Computed values

Compound  Space group  System  experiment  Functional  Remark  Highest-frequency Γ mode without LO–TO splitting [cm^-1]
tantalum(III) nitride  P6_3/mmc, #194  constrained to the HfN lattice  -  PET-OMAD-S (machine-learned potential)  without LO-TO splitting  614
ZrOSe  F-43m, #216  -  -  PBEsol  without LO-TO splitting  263
CsKNb2O6 (cesium potassium niobium oxide)  P4/mmm, #123  -  -  PBEsol  without LO-TO splitting  774
Mg6Cd2S7Se  Cm, #8  -  -  PET-OMAD-S (machine-learned potential)  without LO-TO splitting  373
Cd2Hg2S3Se  P3m1, #156  -  -  Stillinger-Weber (force field)  without LO-TO splitting  370
K2NaNb3S9 (potassium sodium niobium sulfide)  P3m1, #156  -  -  MACE-MPA-0+D3(BJ) (machine-learned potential)  without LO-TO splitting  468
Na2SeO  P31m, #157  -  -  SevenNet-0 (machine-learned potential)  without LO-TO splitting  594
HfPtS4 (hafnium platinum sulfide)  P2/m, #10  biaxially strained by -1% in the (100) plane  -  PET-OMAD-S+D3(BJ) (machine-learned potential)  without LO-TO splitting  358
Sb2Te3  -  sheet  -  PET-OMAD-S (machine-learned potential)  without LO-TO splitting  173
In2Cu2S3Se  C2, #5  +1% uniaxial deformation along [010]  -  PBE  without LO-TO splitting  290
sulvanite copper tantalum sulfide  -  constrained to the Cu3TaSe4 lattice  Cu3TaS4 (P-43m): highest zone-centre phonon 413 cm⁻¹ (nanostructure, Raman)  PBEsol  without LO-TO splitting  417
KTlCl2 (potassium thallium chloride)  P-3m1, #164  -  -  MACE-MPA-0 (machine-learned potential)  without LO-TO splitting  150